DFT results

WN (P6$_3$mc), at a pressure of 8 GPa
functional: SevenNet-0 (machine-learned potential)
volume per atom: 11.6 Å^3/atom
observed: WN (P-6m2) at ambient pressure: volume 10.23 Å³/atom (diffraction)